Calculated properties

formula; symmetry; case; method; calculated band gap [eV]; observed
M'-type YTaO4; -; +2.4% biaxial strain in (010), no Poisson relaxation; HSE06@PBE; 5.91; YTaO4 (P2/c): optical gap 5.1 eV (at an unstated temperature, from absorption and luminescence, on a powder)
LaYAl2O6; I-42m, tetragonal; (001) biaxial strain, ε = +1.6%; DFT (PBEsol); 3.72; -
Ti2WAl9; P4/mmm, tetragonal; uniaxially strained by -1.6% along [001]; DFT (PBEsol); 0.00; -
RbCl; Pm-3m; -; DFT (PBE); 4.76; RbCl (Fm-3m): band gap 8.3 eV
Pb3ZrSn2O9; Pmm2, orthorhombic; -; HSE06@PBE; 3.11; -
Cu2MnSnS4; I-42m; on the lattice of Cu2MnSnSe4; optB86b-vdW; 0.00; unstrained Cu2MnSnS4 (stannite, I-42m): band gap 1.59 eV (direct)
CSi9; I-4; -; HSE06@PBE; 1.34; -
ZrSi2N4; Pm; -; PBE0@PBE; 4.16; -
zincblende AlSb; -; -; HSE06 hybrid DFT; 1.73; band gap 1.62 eV (300 K)
ilmenite-type NaNbO3; R-3, rhombohedral; -; DFT (PBE); 4.16; NaNbO3 (Pbcm): band gap 3.4 eV (approximate typical value)
ordered In0.5Al0.5P0.5Sb0.5; Pmm2, orthorhombic; -; DFT (PBE); 0.16; -
TiSiC2; P3m1, trigonal; -; DFT (PBE); 0.94; -